Re (space group Fm-3m); LDA; cell volume per atom 14.4 Å3/atom [experiment: Re (P63/mmc): volume 14.71 Å³/atom (diffraction)]
TlCl (space group Fm-3m); PET-OMat-S (machine-learned potential); cell volume per atom 34.7 Å3/atom [experiment: TlCl (Pm-3m): volume 29.68 Å³/atom (diffraction)]
zincblende ZnS; AM05; cell volume per atom 19.4 Å3/atom [experiment: volume 19.09 Å³/atom (diffraction)]
zincblende AlAs, under uniaxial strain of +1.5% in the [110] direction; PBEsol; cell volume per atom 23.1 Å3/atom [experiment: unstrained AlAs (F-43m): volume 22.67 Å³/atom (diffraction)]
MoAl2 (space group P4/mmm); WC; cell volume per atom 18.8 Å3/atom
Cs2NiF6 (space group Fm-3m); r2SCAN; cell volume per atom 19.4 Å3/atom
YPd2Si2 (space group I4/mmm); PBE; cell volume per atom 17.2 Å3/atom
AlBN2 (space group R3m); PBEsol; cell volume per atom 8.2 Å3/atom
FeSi-type RuSi; PET-MAD-S 1.6 (machine-learned potential); cell volume per atom 13.1 Å3/atom
fluorite-type CoSi2, at p = 8 GPa; AM05; cell volume per atom 12.0 Å3/atom [experiment: CoSi2 (Fm-3m) at ambient pressure: volume 12.87 Å³/atom (diffraction)]
BN (space group F-43m), at p = 6 GPa; PBE; cell volume per atom 5.9 Å3/atom [experiment: BN (F-43m) at ambient pressure: volume 5.91 Å³/atom (diffraction)]
zincblende ZnTe; Stillinger-Weber (force field); cell volume per atom 28.4 Å3/atom [experiment: volume 28.22 Å³/atom (diffraction)]